Simulation summary

DFT (LDA) predicts that K4AgCl5 (R-3m, rhombohedral) has a volume of 25.8 Å³ per atom. r2SCAN+D3(BJ) gives SbBr3 (antimony tribromide) (P-1, triclinic) (pressurized to 1 GPa) a volume of 32.8 Å³ per atom. In experiments on SbBr3 (P212121) at ambient pressure, the volume is 34.39 Å³/atom (diffraction). AM05 gives delafossite copper(I) aluminate (R-3m, rhombohedral) a volume of 9.9 Å³ per atom. Experimentally, it has a volume of 10.04 Å³/atom (diffraction). PBEsol+D3(BJ) predicts that GaAl2As2Sb (Imm2) has a volume of 24.5 Å³ per atom. PET-OMAD-S (machine-learned potential) gives Si7C (P-4m2, tetragonal) (under biaxial strain of -0.8% in the (110) plane) a volume of 17.1 Å³ per atom. HSEsol gives GaAlBP3 (Imm2, orthorhombic) a volume of 17.0 Å³ per atom. hybrid DFT (HSE06) gives La2Ni4ZnGe3 (P-4m2, tetragonal) a volume of 17.0 Å³ per atom. hybrid DFT (HSE06) predicts that TiCrSn2O8 (Immm) has a volume of 10.9 Å³ per atom. hybrid DFT (HSE06) predicts that Ta2VMo (Fm-3m, cubic) has a volume of 16.1 Å³ per atom. hybrid DFT (HSE06) predicts that Sr6Ag3AlSn2 (C2, monoclinic) (+2% strain applied along the [001] axis) has a volume of 34.1 Å³ per atom. DFT (PBEsol) gives RbCeS2 (R-3m, rhombohedral) (+1.2% strain applied along the [1-100] axis) a volume of 28.6 Å³ per atom. As measured, unstrained RbCeS2 (R-3m) has a volume of 29.77 Å³/atom (293 K, diffraction). PET-OMat-S (machine-learned potential) gives HfAgGa (Amm2) a volume of 18.2 Å³ per atom. AM05 predicts that Pt5InGa (P4/mmm, tetragonal) has a volume of 16.1 Å³ per atom. vdW-DF3-opt2 gives SiGeS2 (Cm, monoclinic) a volume of 22.8 Å³ per atom. hybrid DFT (HSE06) predicts that TiP (titanium monophosphide) (P-6m2, hexagonal) has a volume of 15.5 Å³ per atom. SevenNet-0 (machine-learned potential) gives In4AlP3Sb2 (Imm2, orthorhombic) (pressurized to 6 GPa) a volume of 26.2 Å³ per atom. hybrid DFT (HSE06) gives Na2GeBr3Cl (Amm2, orthorhombic) a volume of 29.5 Å³ per atom. DFT (r2SCAN) predicts that AgCuCl6 (P312) has a volume of 21.3 Å³ per atom. PET-MAD-S 1.6 (machine-learned potential) gives TiWGe2Si2 (F222, orthorhombic) a volume of 14.5 Å³ per atom. DFT (PBEsol) predicts that Sr2AlO3H (I4mm) (+3% biaxial strain in the (110) plane) has a volume of 13.4 Å³ per atom. DFT (PBEsol) gives Mo2PtPd3 (Pmm2) a volume of 14.6 Å³ per atom. DFT (LDA) predicts that B2 ruthenium aluminide has a volume of 12.9 Å³ per atom. As measured, it has a volume of 13.39 Å³/atom (diffraction). DFT (r2SCAN) predicts that SrMg2Cu2 (I4/mmm, tetragonal) has a volume of 22.0 Å³ per atom. MACE-MPA-0 (machine-learned potential) predicts that La2PdZnAs2O2 (P-4m2, tetragonal) has a volume of 18.4 Å³ per atom. PET-MAD-S 1.6+D3(BJ) (machine-learned potential) predicts that Zn4SeS3Br4 (P1, triclinic) has a volume of 24.3 Å³ per atom. DFT (PBEsol) gives AuAg4In (Pm) a volume of 17.4 Å³ per atom. DFT (LDA) predicts that BaMg2Ge2 (Fmmm, orthorhombic) has a volume of 23.7 Å³ per atom. In experiments on BaMg2Ge2 (I4/mmm), the volume is 24.71 Å³/atom (diffraction). DFT (PBEsol) gives BeZn2CdS4 (P-42m, tetragonal) a volume of 19.1 Å³ per atom. MS1 predicts that TiIr2Ga (I4/mmm, tetragonal) has a volume of 14.2 Å³ per atom. HSE03+SOC predicts that Zr4RhCu (Cmmm) has a volume of 19.3 Å³ per atom. DFT (r2SCAN) predicts that Cs3NbSe3Te (R3m, rhombohedral) has a volume of 42.5 Å³ per atom. PET-MAD-S 1.6 (machine-learned potential) predicts that A15 Cr3Pt (Pm-3n) (at 4.5 GPa) has a volume of 12.3 Å³ per atom. As measured, Cr3Pt (Pm-3n) at ambient pressure has a volume of 13.08 Å³/atom (diffraction).